Computed values

Crystal	Space group	System	Functional	Remark	Result	measured
K2Ca2AsBi	P4mm	-	MACE-MPA-0 (machine-learned potential)	without LO-TO splitting	highest optical phonon frequency at Γ 188 1/cm	-
SnSiO4	Cmmm	-	PBEsol+U	without LO-TO splitting	highest optical phonon frequency at Γ 827 1/cm	-
Nb2ScKO6	Amm2	on the lattice of KScTi2O6	DFT (r2SCAN)	-	electronic density of states near the Fermi level (within about 0.2 eV) 0.306 states/eV per atom	-
GaPSe4	I-4	-3.6% biaxial strain in the (001) plane, other dimensions held	revPBE+D3(BJ)	doubtful: it relaxed to a cell whose proportions differ from the given one's by over 8%	me* 0.60 mₑ	-
CoRu2	C2/c	-	DFT (LDA)	-	theoretical density 12.05 g/cm³; average nearest-neighbor distance 2.518 Å; lattice parameter along the a axis 7.754 Å; cell parameter along the b axis 4.497 Å; c lattice constant 4.916 Å; ∠(a, c) of the conventional cell 122.9 degrees	-
CdZnHf4O10	Amm2	-	vdW-DF-cx	doubtful: it includes the strain energy of another functional's geometry	formation enthalpy -3.08 eV atom⁻¹	-
NbHfN2	P-6m2	-	rev-vdW-DF2	-	electronic density of states near the Fermi level (within about 0.2 eV) 0.499 states/eV per atom; mean magnitude of the group velocity on the Fermi surface 5.469 10⁵ m/s	-
PbSi3C4	Amm2	-	GFN1-xTB (tight binding)	-	cell volume per atom 12.5 Å3/atom	-
Ge2S3Te	Ima2	-	DFT (PBE)	-	electronic density of states near the Fermi level (within about 0.4 eV) 0.334 states/eV per atom	-
SrAl2TiO6	Imm2	-	DFT (PBE)	-	computed lowest direct bandgap 2.120 eV	-
NiVSi	F-43m	-	LDA (VWN)	-	net spin moment 0.27 Bohr magnetons per atom	-
ZrGeO4	Pmn21	-	rigid-ion Morse (force field)	without LO-TO splitting	highest optical phonon frequency at Γ 958 1/cm	ZrGeO4 (I41/a): highest zone-centre phonon = 802 cm⁻¹ (powder, Raman spectroscopy)
In2Ag2CsAs3	P-4m2	+1.5% biaxial strain in the (001) plane	SevenNet-0 (machine-learned potential)	-	lowest zone-center optical phonon frequency (negative if imaginary) 13.31 1/cm	-
2H-MoTe2	-	at 1.5 GPa	DFT (LDA)	-	me* 0.42 mₑ	-
L12 AlZr3	-	-	revPBE	-	computed Eg 0.00 eV	band gap = 0 eV (a metal, no gap)
W5Mo3N8	Cm	-	DFT (PBE)	-	lattice parameter along the a axis 9.928 Å; cell parameter along the b axis 5.735 Å; c lattice constant 5.745 Å; theoretical density 13.39 g/cm³; average nearest-neighbor distance 2.162 Å; ∠(a, c) of the conventional cell 90.04 degrees	-
wurtzite ZnSe	P63mc	-	GW (G0W0@PBE)	-	computed lowest direct bandgap 2.142 eV	band gap = 2.8 eV (wurtzite, 300 K, direct)
Ru2PtNi	P2/m	at 5 GPa	DFT (r2SCAN)	-	electronic density of states near the Fermi level (within about 0.2 eV) 1.371 states/eV per atom; mean magnitude of the group velocity on the Fermi surface 3.287 10⁵ m/s	-
bcc Sn	Im-3m	at 0.5 GPa	MS2	doubtful	enthalpy difference with respect to the Pm-3m structure -32.95 meV atom⁻¹	-
WHfO4	Pc	-0.75% biaxial strain in the (100) plane	DFT (PBE)	-	largest Hf–ligand distance in the first coordination shell 2.578 Å; strain component in the direction normal to (100) 0.699 %	-
Pt2SnS6	P-31m	-1% biaxial strain in the (0001) plane	rev-vdW-DF2	-	cell volume per atom 20.8 Å3/atom	-
wurtzite CdTe	P63mc	-1% biaxial strain in the (0001) plane	DFT (PBE)	-	computed Eg 0.61 eV	CdTe (P63mc): band gap = 1.47 eV (film, UV-Vis absorption)
InAgI2	-	two-dimensional crystal, +0.8% uniaxial strain along a shortest lattice vector	LAK	-	computed lowest direct bandgap 2.602 eV	-
NbSi3C4	P3m1	-	PET-OMat-S (machine-learned potential)	-	shear modulus (VRH average) 103.9 GPa; modulus of elasticity (Hill average) 264.7 GPa; elastic tensor component C11 388.1 GPa; elastic tensor component C12 109.5 GPa; elastic tensor component C13 78.76 GPa; elastic tensor component C33 446.2 GPa	-
KCdSb	P4/nmm	+1.5% uniaxial strain along [110]	AM05	-	ΔE vs. the undeformed cell 0.598 meV atom⁻¹; uniaxial normal stress (compression negative) 0.467 GPa	-
MgGeTi2O6	R3	-	PBE+U	-	computed Eg 1.99 eV	-
TaAs	I4_1md	-0.5% biaxial strain in the (001) plane	DFT (PBEsol)	-	ΔE vs. the undeformed cell 0.811 meV atom⁻¹; half-trace of the in-plane stress tensor (compression negative) -1.580 GPa	-
delta′-NbN	P6_3/mmc	-	DFT (PBEsol)	-	cell volume per atom 10.6 Å3/atom	volume = 10.55 Å³/atom (diffraction)
1T-TiSe2	P-3m1	at 1 GPa	vdW-DF-C09	without LO-TO splitting	highest optical phonon frequency at Γ 314 1/cm	-
As8Se3S	P3m1	-	MACE-MPA-0 (machine-learned potential)	doubtful: it includes the strain energy of another functional's geometry	formation enthalpy 0.00 eV atom⁻¹	-
α-cristobalite SiO2	-	-	DFT (r2SCAN)	doubtful: it includes the strain energy of another functional's geometry	E − E(Cc) -0.90 meV atom⁻¹	-
Hg2SSe	R3m	on the lattice of Cd2SSe	Stillinger-Weber (force field)	-	lowest zone-center optical phonon frequency (negative if imaginary) 49.93 1/cm	-